Calculated properties

BLYP predicts that Sm2Mn3Sb4S12 [No. 12] (remark: 4f moments left out) has a site-resolved spin magnetic moment of Mn of 4.21 μB.
PBE+D3 gives cubic perovskite BaZrO3 (remark: of the electrons alone, at long wavelengths) a RI of 2.21 and a birefringence δ of 0.000.
G0W0 from r2SCAN gives CsPbI2Br [No. 62] (structure from r2SCAN with the rVV10 vdW correction) a calculated E_gap of 3.22 eV.
PBE gives rock-salt NiO an a-axis length of 4.193 angstrom. When it is measured, a = 4.18 Å (rock salt, ceramic, 300 K, synchrotron XRD).
PBE0 predicts that Na3WO4Cl [P4/nmm] has an a-axis length of 7.520 angstrom and a length of lattice vector c of 5.356 angstrom. Experiment gives it a = 7.518, c = 5.36 Å (293 K, diffraction).
vdW-DF2 predicts that Zr5Ge3 [No. 193] has an E_form of -0.58 eV per atom.
vdW-DF-cx predicts that rutile ZnF2 [P42/mnm] has an E_form of -2.34 eV per atom. As measured, it has a formation enthalpy of -764.4 kJ/mol (298 K, fluorine bomb calorimetry).
revPBE predicts that calcite-type FeBO3 (remark: the highest polar mode's) has a zone-center TO phonon frequency of 1133 cm^-1.
SCAN predicts that LaSbS2Br2 [No. 14] has a calculated E_gap of 2.43 eV.
MS2 predicts that chalcopyrite CuGaSe2 has a single-crystal elastic constant C33 of 95.5 GPa, a single-crystal elastic constant C44 of 42.0 GPa and a single-crystal elastic constant C66 of 42.6 GPa.
OFR2 predicts that Ta [Im-3m] has a longitudinal wave velocity v_l of 4.17 km/s, a transverse acoustic velocity of 1.97 km/s and a Debye temperature (Θ_D) of 252 K. Experiment gives Ta (Im-3m) a longitudinal speed of sound of 4.1 km/s (polycrystal, 293 K), a transverse speed of sound of 2.09 km/s (polycrystal) and a Debye temperature of 240 K (bcc).
optB86b-vdW predicts that Heusler Ru2MnGa has an a-axis length of 5.951 angstrom. When Ru2MnGa (Fm-3m) is measured, a = 5.992 Å (L21, 298 K).